C3H6N6O (P21/c): calculated and measured properties

Volume. Measurements give 10.22 Å³/atom (295 K, diffraction). Calculations give 9.22 Å³/atom with r2SCAN+rVV10.